According to HSE12s, MnGe (P6/mmm) (spins alternating (0001) planes) has a DOS near EF (about ±0.4 eV) of 0.420 states/eV per atom, a maximum local spin moment of 4.389 μ_B and an energy relative to the FM-initialized state of 128.9 meV per Mn atom. When MnGe (B20, P213) is measured, the ordered moment is 1.81 μB (for Mn, neutron powder diffraction).
According to LDA, triclinic C₁₈H₁₂AuS₁₂ (P-1) has a DOS near EF (about ±0.4 eV) of 0.131 states/eV per atom.
At the mTASK level, trigonal ReWSe₄ (P-3m1) (under an applied pressure of 6 GPa) shows a DOS near EF (about ±0.4 eV) of 0.447 states/eV per atom.
At the optPBE-vdW level, orthorhombic ordered CrTa₀.₅Nb₀.₅C₂ (Cmmm) shows a DOS near EF (about ±0.4 eV) of 0.565 states/eV per atom, a spin polarization ratio near the Fermi energy of 43.75 % and a maximum local spin moment of 2.127 μ_B.
At the r2SCAN level, tetragonal Ca₃Cu₂O₄Cl₂ (I4/mmm) (-2% equibiaxial strain in (100)) shows a DOS near EF (about ±0.4 eV) of 0.142 states/eV per atom, a strain energy per atom of 5.592 meV atom⁻¹ and a ⟨σ∥⟩ (tension positive) of -3.026 GPa.
According to PBEsol, Ni3GeS4 (Pc) has a DOS near EF (about ±0.4 eV) of 0.618 states/eV per atom and an energy relative to the I-42m ordering of 20.43 meV atom⁻¹.
According to HSE06, orthorhombic InSb (indium antimonide) (Cmcm) (under an applied pressure of 1 GPa) has a DOS near EF (about ±0.4 eV) of 0.313 states/eV per atom.
At the LDA level, Nb2SSeTe2 (P3m1) (on the lattice of Mo2SSeTe2) shows a DOS near EF (about ±0.4 eV) of 0.907 states/eV per atom.
At the BEEF-vdW level, monoclinic In₄Al₂NSb₅ (Pm) shows a DOS near EF (about ±0.4 eV) of 0.170 states/eV per atom.
At the r2SCAN level, Sr3FeBi2O9 (P-3m1) shows a DOS near EF (about ±0.4 eV) of 0.074 states/eV per atom, a spin polarization ratio near the Fermi energy of -28.31 % and a maximum local spin moment of 3.864 μ_B.
At the LDA level, trigonal ScNbN₂ (P3m1) shows a DOS near EF (about ±0.4 eV) of 0.285 states/eV per atom.
According to rMS-RPBEl, MnGeSb2O8 (Cmmm) (remark: not the ground state) has a DOS near EF (about ±0.4 eV) of 0.125 states/eV per atom, a spin polarization ratio near the Fermi energy of 79.67 % and a maximum local spin moment of 4.349 μ_B.
According to v2-sregTM, Fe3PdPtNi7 (Pmmm) has a DOS near EF (about ±0.4 eV) of 0.841 states/eV per atom, a spin polarization ratio near the Fermi energy of -60.63 % and a maximum local spin moment of 3.069 μ_B.
At the PBEsol level, tetragonal CoPd₄ (I4/m) (magnetic moments reversed on every other (101) plane) shows a DOS near EF (about ±0.4 eV) of 1.586 states/eV per atom, a maximum local spin moment of 2.051 μ_B and a relative energy (reference: run with ferromagnetic initial moments) of 167.6 meV per Co atom.
At the PBEsol level, tetragonal ordered Sn₃CdTe₀.₅Se₃.₅ (I4/mmm) shows a DOS near EF (about ±0.4 eV) of 0.185 states/eV per atom.
According to HSE06, tetragonal Tl₂SbBi (P-4m2) has a DOS near EF (about ±0.4 eV) of 0.137 states/eV per atom.